- ordered W$_{0.5}$Mo$_{0.5}$Se$_{2}$, 2D sheet: LDA electron affinity 3.80 eV
- TiCoZn$_{2}$ (space group #225), lattice fixed to that of TiPdZn$_{2}$: r²SCAN density of states within about 0.2 eV of the Fermi level 0.817 states/eV per atom, mean Fermi velocity 2.649 10⁵ m/s, spin polarisation near the Fermi level -51.81 %, largest spin moment on one atom 1.711 μB
- Ga$_{2}$AlP$_{2}$Sb (space group #156): PBE shear modulus (Hill average) 36.22 GPa, Young's modulus (Hill average) 91.39 GPa, elastic constant C11 115.2 GPa, elastic constant C12 45.45 GPa, elastic constant C13 29.78 GPa, elastic constant C33 134.4 GPa
- CuAu-I Ga$_{0.5}$Al$_{0.5}$As, under uniaxial strain of -3% in the [100] direction: PBE+D3(BJ) electron effective mass 0.15 electron masses
- TiHfCN (space group #166), [11-20] axis strained by +2%, remaining dimensions unchanged: PBE density of states within about 0.2 eV of the Fermi level 0.321 states/eV per atom
- V$_{3}$TaNb$_{2}$C$_{6}$ (space group #174), under +3.6% shear between [11-20] and [1-100]: r²SCAN density of states within about 0.4 eV of the Fermi level 0.466 states/eV per atom
- TaMoSe2Te2 (space group P3m1), +2.4% biaxial strain in the (0001) plane: WC density of states within about 0.2 eV of the Fermi level 0.518 states/eV per atom
- ordered Sc$_{0.875}$In$_{0.125}$N (space group #10), under 6 GPa: r²SCAN computed band gap 0.75 eV
- Ga8TeSe7 (space group P3m1): r2SCAN+rVV10 hole mass (harmonic mean over directions) 0.286 m_e
- LiAuTaCl$_{6}$ (space group #146): LDA (remark: doubtful: the average over energy may be far from the value at the Fermi level itself, and can even change the other way) density of states within about 0.2 eV of the Fermi level 0.606 states/eV per atom
- rock-salt GaN, under uniaxial strain of -0.8% in the [111] direction: GFN1-xTB (tight binding) volume 11.0 Å³ per atom; vs experimental value: unstrained GaN (P63mc): volume = 11.52 Å³/atom (diffraction)
- Zn3Al2SnO8 (space group Cm): HSE03 computed band gap 3.35 eV
- Cd$_{3}$S$_{3}$O$_{10}$ (space group #4): MACE-MPA-0+D3(BJ) (machine-learned potential) (remark: without LO-TO splitting) highest zone-center phonon 1080 cm⁻¹
- Li$_{5}$TaO$_{5}$ (space group #12), [100] axis strained by +1.6%, remaining dimensions unchanged: optB88-vdW computed smallest direct gap 3.810 eV
- ScInO$_{3}$ (space group #161), (0001)-plane biaxial strain: -4.5%, cell clamped out of plane: PBE mean distance to the nearest neighbour 2.020 Å, shortest distance from Sc to its first shell of neighbours 2.006 Å, longest distance from Sc to its first shell of neighbours 2.152 Å
- Hf3Nb5N8 (space group Fmm2), +3% biaxial strain in the (001) plane, other dimensions held: PBEsol (remark: doubtful: the average over energy may be far from the value at the Fermi level itself, and can even change the other way) density of states within about 0.4 eV of the Fermi level 0.349 states/eV per atom
- ordered Sc$_{0.75}$Al$_{0.25}$N (space group #166), under uniaxial strain of -1.5% in the [11-20] direction: PBE computed smallest direct gap 1.385 eV
- NiBr$_{2}$, 2D sheet, in-plane uniaxial ε = -1%, ⊥ shortest lattice translation: PBE largest spin moment on one atom 1.397 μB, energy relative to the unstrained cell 0.517 meV/atom, uniaxial stress, positive in tension -0.441 N/m
- CsPbClBr$_{2}$ (space group #123), under 1.5 GPa: PBE change in volume -6.309 %
- Ni9Al2Ge (space group P4/mmm), +2.25% biaxial strain in the (100) plane: LDA (remark: doubtful) density of states within about 0.4 eV of the Fermi level 0.814 states/eV per atom, spin polarisation near the Fermi level -14.50 %
- ZrSn3C4 (space group P-43m), +0.5% uniaxial strain along [001]: RPBE (remark: doubtful) hole mass (harmonic mean over directions) 0.725 m_e
- antifluorite Na$_{2}$O: LDA volume 13.3 Å³ per atom; vs experimental value: volume = 14.25 Å³/atom (diffraction)
- Rb$_{2}$LiLuCl$_{6}$ (space group #166), lattice fixed to that of Cs$_{2}$LiLuCl$_{6}$: HSE06 computed band gap 6.52 eV
- Mn2SnTiO6 (space group R3): PBE0 computed band gap 3.00 eV
- ordered Sn$_{0.2}$Si$_{0.8}$C (space group #160), (0001)-plane biaxial strain: -0.5%: PBE volume 11.5 Å³ per atom
- wurtzite GaAs (space group P63mc): GLLB-SC electron effective mass 0.05 electron masses; vs experimental value: GaAs (zincblende, F-43m): electron mass = 0.068 m_e
- MgSiO$_{3}$ (space group #8): TASK (remark: doubtful) hole mass (harmonic mean over directions) 1.738 m_e
- ScGa2AlO6 (space group R3): PBEsol volume 9.8 Å³ per atom
- TaHfC$_{2}$ (space group #123): revPBE volume 12.0 Å³ per atom
- SnPtTe$_{4}$, 2D sheet: HSEsol (remark: doubtful: the gap is so narrow that the bands may be crossed or inverted) computed smallest direct gap 0.802 eV
- Mg2GdAg9 (space group P63/mmc): PBE+U computed gap between filled and empty bands at the mesh's k-points, which can be wider than the band gap (0 if under 0.1 eV) 0.00 eV
- LaSb$_{5}$O$_{12}$ (space group #166), (0001)-plane biaxial strain: +2.4%, cell clamped out of plane: PBEsol mean distance to the nearest neighbour 2.043 Å, shortest distance from O to its first shell of neighbours 1.992 Å, longest distance from O to its first shell of neighbours 2.024 Å